Calculated properties

r2SCAN predicts that a (110)-oriented surface of cubic KBH₄ (F-43m, #216) (7.1-Å-thick slab) has an ionisation energy of 6.6 eV.

PBE predicts that a (11-20)-oriented surface of Al1 N2 Sc1 (R-3m, #166) (6.1-Å-thick slab) has an ionisation energy of 3.9 eV.

PBEsol gives the (100) surface of ZrTiO4 (C2/m) (18.2 Å film) an ionisation energy of 7.1 eV.

As measured, GeSe (orthorhombic layered, Pnma) has an ionisation energy of 5.48 eV (XPS). HSE06 predicts that a 2D sheet of alpha-GeSe (Pnma, #62) (1L) has an ionisation energy of 4.8 eV.

PBEsol gives the (10-10) surface of hexagonal-diamond Ge (P63/mmc) (3.5 Å film, hydrogen-capped) an ionisation energy of 4.8 eV.

r2SCAN gives a (100)-oriented surface of Ge1 Hf1 O4 (Cmmm, #65) (13.1-Å-thick slab) an ionisation energy of 8.3 eV.

PBE gives a (11-20)-oriented surface of Mg3 O4 Zn1 (R-3m, #166) (6.0-Å-thick slab) an ionisation energy of 4.8 eV.

LDA gives a 2D sheet of Hf2 S6 Ti1 (C2/m, #12) (1L) an ionisation energy of 6.3 eV.